hybrid DFT (HSE06) predicts that monoclinic Al4 As1 P1 Sb2 [C2] has an atomic volume of 25 A^3/atom.

DFT (r2SCAN) gives hexagonal NbZn$_3$ intermetallic [P$\bar{6}$m2] an atomic volume of 15 A^3/atom. As measured, NbZn3 (Pm-3m) has a volume of 15.22 Å³/atom (diffraction).

DFT (PBEsol) gives tetragonal Nb$_5$Ir$_4$Rh intermetallic [P4/mmm] an atomic volume of 16 A^3/atom.

DFT (r2SCAN) predicts that La2YIn3S6 [C2/m] has an atomic volume of 28 A^3/atom.

DFT (r2SCAN) gives monoclinic Bi1 La2 O8 Sb1 [C2] an atomic volume of 14 A^3/atom.

DFT (PBEsol) gives tetragonal ZrTi$_2$Ru$_3$ intermetallic [P4/mmm] an atomic volume of 15 A^3/atom.

DFT (r2SCAN) gives rhombohedral Cd1 Se2 Te2 Zn3 [R3m] an atomic volume of 27 A^3/atom.

PET-MAD-S 1.6 (machine-learned potential) gives MgZn2O3 [Pmn21] an atomic volume of 12 A^3/atom.

DFT (PBEsol) predicts that monoclinic Al3 As5 Ga1 In3 P2 [Cm] has an atomic volume of 24 A^3/atom.

MACE-MPA-0 (machine-learned potential) predicts that tetragonal Fe$_8$Ga intermetallic [I4/mmm] has an atomic volume of 12 A^3/atom.

PET-OMAD-S (machine-learned potential) gives orthorhombic BaMg$_2$Au intermetallic [Cmcm] an atomic volume of 27 A^3/atom.

DFT (PBEsol) predicts that monoclinic ZrTi$_4$Ir intermetallic [C2/m] has an atomic volume of 17 A^3/atom.

r2SCAN+D3(BJ) gives orthorhombic S1 Se3 Zr2 [Pmn2$_1$] an atomic volume of 25 A^3/atom.

DFT (PBEsol) gives tetragonal ScMo$_2$In$_4$ intermetallic [I4/mmm] an atomic volume of 20 A^3/atom.

DFT (PBEsol) predicts that monoclinic As4 P1 Sb1 Sc8 Se2 [C2/m] has an atomic volume of 20 A^3/atom.

DFT (r2SCAN) gives trigonal In$_3$AlGa$_2$Sb$_6$ (indium aluminum gallium antimonide) [P31m] an atomic volume of 32 A^3/atom.

PET-MAD-S 1.6 (machine-learned potential) gives monoclinic Rh$_2$Pt$_5$ intermetallic [C2/m] an atomic volume of 15 A^3/atom.

rVV10 predicts that monoclinic Al5 Ga1 In2 S4 Te4 [Cm] has an atomic volume of 28 A^3/atom.

DFT (r2SCAN) predicts that cubic HfAuCu$_4$ intermetallic [F$\bar{4}$3m] has an atomic volume of 14 A^3/atom.

DFT (r2SCAN) predicts that BeZnSi2P4 [Ama2] has an atomic volume of 18 A^3/atom.

DFT (r2SCAN) predicts that monoclinic Al1 Ga4 P1 Sb4 [Cm] has an atomic volume of 27 A^3/atom.

hybrid DFT (HSE06) gives triclinic La$_5$InSc$_2$O$_{12}$ (lanthanum indium scandium oxide) [P1] an atomic volume of 16 A^3/atom.

DFT (r2SCAN) predicts that monoclinic Al3 As6 Ga2 In3 P2 [Cm] has an atomic volume of 24 A^3/atom.

MACE-MPA-0 (machine-learned potential) predicts that Sc4ZrRu5 [P4/mmm] has an atomic volume of 17 A^3/atom.